Simulation summary

Calculations on triclinic ordered K1.5Rb0.5Sn0.5Ge0.5As2 (P1) with hybrid DFT (HSE06) yield a calculated energy gap of 1.58 eV.
Calculations on monoclinic ordered In0.75Ga0.25S (Pm) with hybrid DFT (HSE06) yield a calculated energy gap of 1.92 eV.
Calculations on hexagonal Rh2YZn3 (P6/mmm) with BLYP yield a calculated energy gap of 0.00 eV.
With hybrid DFT (HSE06), we obtain for orthorhombic ordered TlI0.5Cl0.5 (Amm2) (-1% biaxial strain in the (001) plane) a calculated energy gap of 2.25 eV.
With revPBE0, we obtain for orthorhombic CsNO2 (Imm2) a calculated energy gap of 5.29 eV.
With hybrid DFT (HSE06), we obtain for monoclinic BeCd2MgS4 (Pm) a calculated energy gap of 3.05 eV.
With DFT (r2SCAN), we obtain for RbBa2SbO (P4/mmm) a calculated energy gap of 0.49 eV.
Calculations on monoclinic AuBr4InRb2 (P2/m) with hybrid DFT (HSE06) yield a calculated energy gap of 3.35 eV.
Calculations on SbRh3 (Pm-3m) (-2.4% biaxial strain in the (001) plane) with hybrid DFT (HSE06) yield a calculated energy gap of 0.00 eV.
With DFT (r2SCAN), we obtain for two-layer pseudowollastonite (CaSiO3) (C2/c) a calculated energy gap of 5.45 eV.
With PBEsol+D3(BJ), we obtain for tetragonal AlBP2 (P-4m2) (-1% uniaxial strain along [110]) a calculated energy gap of 0.30 eV.
Calculations on CdGdPtGe2 (I-4m2) with hybrid DFT (HSE06) yield a calculated energy gap of 0.00 eV.
With HSE12, we obtain for rhombohedral AlCNb2 (R3m) a calculated energy gap of 0.00 eV. Experiment gives AlCNb2 (P63/mmc) a band gap of 0 eV (a metal, no gap).
With DFT (r2SCAN), we obtain for hexagonal Ga2Ni4TiY (P-6m2) (on the lattice of YScNi4Ga2) a calculated energy gap of 0.00 eV.
Calculations on cubic MgNbNiZn (F-43m) with hybrid DFT (HSE06) yield a calculated energy gap of 0.00 eV.
Calculations on ZnO (P63mc) (+1% biaxial strain in the (11-20) plane, other dimensions held) with r2SCAN+D4 yield a calculated energy gap of 1.13 eV. When unstrained ZnO (wurtzite, P63mc) is measured, the band gap is 3.4 eV (300 K).
Calculations on beta-BeO (+3% uniaxial strain along [100]) with HISS yield a calculated energy gap of 10.18 eV. As measured, unstrained BeO (P63mc) has a band gap of 10.6 eV.
With hybrid DFT (HSE06), we obtain for monoclinic ordered Mg0.75Zn0.25O (C2/m) (-0.75% biaxial strain in the (100) plane) a calculated energy gap of 5.22 eV.
Calculations on Na3Ca3P2Sb (P-62m) with hybrid DFT (HSE06) yield a calculated energy gap of 1.32 eV.
Calculations on orthorhombic BCRu4Sc2Si2 (Amm2) with vdW-DF3-opt2 yield a calculated energy gap of 0.00 eV.
With M05, we obtain for cubic spinel CdIn2O4 a calculated energy gap of 3.59 eV.
With HSE06+D3(BJ), we obtain for HgB2C8N8 (P-3m1) a calculated energy gap of 6.49 eV.
With hybrid DFT (HSE06), we obtain for W4AlB (I422) a calculated energy gap of 0.00 eV.
Calculations on Mg2CdZn3Te6 (P3m1) (+2.4% biaxial strain in the (0001) plane) with hybrid DFT (HSE06) yield a calculated energy gap of 1.94 eV.
Calculations on Ta2Pd (I4/mmm) with BEEF-vdW yield a calculated energy gap of 0.00 eV.
With hybrid DFT (HSE06), we obtain for orthorhombic Cd2MgTe3 (Cmc21) a calculated energy gap of 2.13 eV.
With hybrid DFT (HSE06), we obtain for tetragonal AuCuGaInTe4 (I-4) a calculated energy gap of 0.73 eV.
With HSE12, we obtain for orthorhombic Hf2N3W2 (Imm2) a calculated energy gap of 0.00 eV.
Calculations on cubic MgOY3 (Pm-3m) with DFT (r2SCAN) yield a calculated energy gap of 0.00 eV.
Calculations on tetragonal ordered Cd0.8Zn0.2Se0.2Te0.8 (I-4m2) (-1.5% biaxial strain in the (001) plane) with DFT (LDA) yield a calculated energy gap of 0.63 eV.
With hybrid DFT (HSE06), we obtain for rhombohedral Mo2Ti3 (R-3m) (+2% biaxial strain in the (0001) plane, other dimensions held) a calculated energy gap of 0.00 eV.
Calculations on diamond cubic Sn with MS2 yield a calculated energy gap of 0.00 eV. As measured, it has a band gap of 0.0 eV (α (gray tin), zero-gap).